First-principles data

As2O3 (P21); r²SCAN+D4; density: 4.08 g/cc; ΔE vs. competing phases: 6 meV atom⁻¹; vs experimental value: As2O3 (cubic, Fd-3m): density 3.874 g/cm³
Cu2 Li5 Si2 (P-3m1); DFT (r2SCAN); formation enthalpy: -0.28 eV/atom
S1 Se1 Zn2 (P-4m2); hybrid DFT (HSE06); computed band gap E$_g$: 2.68 eV
C1 Si63 (P-43m), spin polarisation off; DFT (r2SCAN); formation enthalpy: 0.02 eV/atom
Ga5 Sc3 (Pnma); r²SCAN+rVV10; formation enthalpy: -0.67 eV/atom
C12 F10 N2 (C2/c); r²SCAN+rVV10; compression modulus: 18 GPa
CeFeB4 (Pbam); DFT (r2SCAN); atomic volume: 10.1 A^3/atom
In5Bi3 (I4/mcm); DFT (r2SCAN); atomic volume: 28.9 A^3/atom
Ba1 Cu4 S4 (I4/m); DFT (r2SCAN); compression modulus: 77 GPa
Ga1 In3 P4 (P-43m); hybrid DFT (HSE06); computed direct band gap: 1.58 eV; computed electronic band gap E$_g$ with SOC included: 1.55 eV; density: 4.60 g/cc; ΔE vs. competing phases: 19 meV atom⁻¹; vs experimental value: In0.75Ga0.25P (P63mc): band gap 1.6 eV (nanostructure, 10 K, photoluminescence assigned to band-to-band emission)
Ga7 Pt8 Ru1 Sn8 (F-43m); DFT-PBEsol; compression modulus: 122 GPa
K2Pd3Se4 (Fddd); DFT (r2SCAN); magnetic moment per atom: 0.00 Bohr magnetons per atom
Co3 Cs1 O6 (C2/m); DFT (r2SCAN); largest local moment: 0.89 Bohr magnetons; saturation magnetization: 0.00 T; energetic preference for ferromagnetism over the lowest-lying alternative ordering: -30 meV per magnetic atom
Th2Al3Si (Pmm2); DFT (r2SCAN); magnetic moment per atom: 0.00 Bohr magnetons per atom
Cu3 Sb1 Se4 (Pmn2$_1$); r²SCANh; magnetic moment per atom: 0.00 Bohr magnetons per atom
B1 Ta1 W1 (Cmcm), (111) face; the study of adsorption in HSE06+D4 (starting from r²SCAN's structures); ΔE_O* (HSE06+D4): -2.05 eV
Al1 Ge1 Te1 (R-3m); an optimally tuned hybrid (PBE-based, with a spin-orbit correction); offset of the lowest direct gap above the band gap, calculated with the optimally tuned hybrid: 0.00 eV
B4 Ba4 Ca1 Mg1 O28 Si8 (Cm); PBE0; computed direct band gap: 7.39 eV; density: 3.65 g/cc; ΔE vs. competing phases: 2 meV atom⁻¹
In10Si2O19 (Cmc21); hybrid DFT (HSE06); atomic volume: 15.1 A^3/atom
C12A7 electride (Ca$_6$Al$_7$O$_{16}$); DFT (r2SCAN); shear modulus μ: 54 GPa; Young's modulus: 138 GPa
CaMg15Ge8Si8N32 (P1); r²SCANh; atomic volume: 11.2 A^3/atom
orthorhombic calcium titanate, (012) face; DFT (r2SCAN); specific surface energy: 1.26 J m⁻²
As2 S1 Se6 (C2/m), (001) face; r²SCAN+D4 (remark: perhaps lowered by a distortion); specific surface energy: 0.24 J m⁻²
Bi4 S2 Se1 (R-3m), (0001) face; r²SCAN+D4; specific surface energy: 0.17 J m⁻²
NaCl-type mercury selenide, spin polarisation off; r²SCAN+rVV10; formation enthalpy: -0.14 eV/atom; vs experimental value: HgSe (sphalerite, F-43m): formation enthalpy -58.6 kJ/mol
Li3 Mg5 Pb1 Sb3 (R3m); r²SCAN+rVV10; compression modulus: 41 GPa
In2 Te6 Zn3 (C2); r²SCAN+rVV10; density: 5.70 g/cc; ΔE vs. competing phases: 10 meV atom⁻¹; cohesive energy E$_c$: 2.79 eV/atom
Hg4 In2 Mg1 Te8 (I-4m2); hybrid DFT (HSE06); computed direct band gap: 1.16 eV
Sc2Mn3Ir (C2/m), (310) surface; DFT (r2SCAN); specific surface energy: 1.75 J m⁻²
pseudowollastonite-type strontium metasilicate; HSEsol; computed direct band gap: 6.48 eV; density: 3.74 g/cc; ΔE vs. competing phases: -59 meV atom⁻¹; vs experimental value: density 3.65 g/cm³ (monoclinic)
ZnBeSi2N4 (I-4); DFT (r2SCAN); shear modulus μ: 151 GPa; Young's modulus: 370 GPa
CaMoO4 (C2/m), (110) surface; DFT (r2SCAN); ionization potential: 6.92 eV